[GW (G0W0@PBE)] rhombohedral GaInTeS [#160]: calculated band gap = 0.53 eV
[PBEsol] rock-salt PbSe: volume = 28.3 Å³/atom; vs experiment: volume 28.71 Å³/atom (diffraction)
[PBE+D3(BJ)] trigonal VScS₂Se₂ [#156]: lattice constant a = 3.329 Å, lattice constant c = 12.48 Å
[r2SCAN] orthorhombic InSc₂N₃ [#71], (010) slab, 6.9 Å slab: mean distance to the nearest neighbour = 2.230 Å, distance between the film's outermost nuclei = 4.580 Å, shortest distance between two atoms = 2.191 Å
[PBEsol] half-Heusler ErNiSb [F-43m]: lattice constant a = 6.257 Å, density = 9.428 g/cm³, mean distance to the nearest neighbour = 2.709 Å, mean distance from Er to its 4 nearest neighbours = 2.709 Å; vs experiment: a = 6.247 Å (half-Heusler, MgAgAs type)
[HSE06@PBE] monoclinic TaYO₄ [#4], (100) slab, 15.3 Å slab: electron affinity = 3.20 eV
[MACE-MPA-0 (machine-learned potential)] rhombohedral B₂NP [#160], (112̄0) slab, 8.7 Å slab: surface energy = 0.61 J/m2
[PBEsol] hexagonal WMg₂B₆ [#191], zinc dopant on a magnesium site, substituted fraction x = 1/8: lattice constant a = 3.008 Å, lattice constant c = 10.49 Å, mean distance from the doped site to its 12 nearest neighbours = 2.508 Å, change in volume per atom = -0.178 %
[PBEsol] rhombohedral SnCdO₃ [#155], neutral antisite tin on the cadmium sublattice, 30 atoms per supercell, pure elements as reference: defect formation energy = 0.38 eV
[PBE] cubic In₂Pt [#225], aluminum dopant on an indium site, substituted fraction x = 1/16: lattice constant a = 6.438 Å, mean distance from the doped site to its 4 nearest neighbours = 2.669 Å, change in volume per atom = -1.301 %
[PBEsol] Ga2AlAs3 [P-4m2], neutral Al interstitial, 24-atom cell, from the pure elements: defect formation energy = 2.49 eV
[optB88-vdW] rock-salt AgBr [#225], selenium dopant on a bromine site, substituted fraction x = 1/16 (remark: doubtful: it includes the strain energy of another functional's geometry): substitution energy = 1.59 eV
[PBE] K2NaAlAs2 [Ibam]: calculated smallest direct gap = 1.241 eV
[LDA] theta-CuAl₂, neutral vacancy on the aluminum sublattice, 24 atoms/cell: density of states within about 0.4 eV of the Fermi level = 0.376 states/eV per atom
[r2SCAN] FeSi-type RuGe, (001) slab, 9.7 Å slab: calculated band gap = 0.00 eV; vs experiment: bulk RuGe (B20 cubic, P213): band gap 0.15 eV (ceramic, electrical resistivity)
[HSE06@PBE] rhombohedral CsGeCl₃, (112̄0) slab, 7.7 Å slab: calculated smallest direct gap = 4.120 eV